DFT results

Crystal & Symmetry & Case & Functional & Remark & Result & experimental value \\
\hline
Te2SO7 & Pmn21 & - & r²SCAN+rVV10 and r²SCAN & - & strongest infrared line 601 cm-1; strongest infrared line's intensity 1079 km/mol; total infrared intensity 10113 km/mol; highest polar longitudinal frequency 1197 cm-1 & - \\
BiInTe3 & P21/m & - & r²SCAN with spin–orbit coupling & The undoped crystal's own electrons and holes change the coefficient by 10 μV/K or more up to 10¹⁹ per cm³ at 300 K, up to 10²⁰ at 600 K and up to 10²⁰ at 900 K, and the second set's often at heavier doping and lower temperature too. Those values, of which some even have their sign reversed, hang on the gap, and on giving electrons and holes the same relaxation time. r2SCAN usually makes a gap too narrow. HSE06 gives these bands a gap of 0.24 eV & undoped conductivity over relaxation time (300 K) 0.22 ×10¹⁸ per Ω m s; undoped conductivity over relaxation time (600 K) 1.8 ×10¹⁸ per Ω m s; undoped conductivity over relaxation time (900 K) 4.1 ×10¹⁸ per Ω m s & - \\
columbite-type zinc metavanadate & - & - & DFT-r2SCAN & - & highest mode slope 3.2 cm-1/GPa; highest mode Gruneisen parameter 0.54; least Gruneisen parameter of modes from 50 cm-1 0.16; bulk modulus 159 GPa & ZnV2O6 (monoclinic ambient phase, C2/m): bulk modulus = 129 GPa (300 K, high-pressure synchrotron powder XRD) \\
Ti3O5 & C2/m & - & r²SCAN+U & - & vibrational free energy (50 K) 70 meV/atom; vibrational free energy (100 K) 69 meV/atom; vibrational free energy (200 K) 62 meV/atom; vibrational free energy (298 K) 48 meV/atom; vibrational free energy (600 K) -30 meV/atom; vibrational free energy (1000 K) -189 meV/atom & - \\
Co$_{5}$B$_{16}$ & Pmma & temperature: 300 K & DFT-r2SCAN & - & cubic forces at classical thermal displacements percent of harmonic 15; four phonon percent of heat carrying phonons scattering 3; tunnelling percent of conductivity 3 & - \\
Na$_{2}$MgSiO$_{4}$ & Pc & - & DFT-r2SCAN & signs depend on the cell's orientation & piezoelectric strain coefficient (d11) -11.0 pC/N; piezoelectric strain coefficient (d12) 0.4 pC/N; piezoelectric strain coefficient (d13) 8.9 pC/N; piezoelectric strain coefficient (d15) 1.9 pC/N; piezoelectric strain coefficient (d24) -1.2 pC/N; piezoelectric strain coefficient (d26) 10.8 pC/N & - \\
FeOCl (ferric oxychloride) & Pmmn & - & r²SCAN+U+rVV10 & - & formation energy -1.42 eV/atom & formation enthalpy = -97.65 kcal/mol (298 K) \\
Sr$_{3}$Al$_{2}$As$_{4}$ & C2/c & - & HSE06 with spin–orbit coupling & - & undoped conductivity over relaxation time (900 K) 0.00011 ×10¹⁸ per Ω m s & - \\
SrMgSbF & P4/nmm & temperature: 300 K & DFT-r2SCAN & - & lattice thermal conductivity (a) 3.7 W/(m K); lattice thermal conductivity (b) 3.7 W/(m K); lattice thermal conductivity (c) 2.3 W/(m K) & - \\
InSbS & Cm & - & r²SCAN+rVV10 and r²SCAN & - & strongest infrared line 230 cm-1; strongest infrared line's intensity 235 km/mol; total infrared intensity 1055 km/mol; highest polar longitudinal frequency 322 cm-1 & - \\
MgTiIrGa & F-43m & temperature: 300 K & DFT-r2SCAN & - & lattice thermal conductivity 3.5 W/(m K); isotopically pure lattice thermal conductivity 3.5 W/(m K); lattice thermal conductivity in 100 nm grains 2.9 W/(m K); lattice thermal diffusivity 1.4 mm²/s; isochoric heat capacity 2.49 MJ/(m³ K); heat capacity weighted anharmonic linewidth percent of frequency 2.6 & - \\
Fe$_{3}$N (triiron nitride) & C222$_{1}$ & - & DFT-r2SCAN & has imaginary modes; without LO-TO splitting & highest zone-center phonon frequency 563 cm-1 & - \\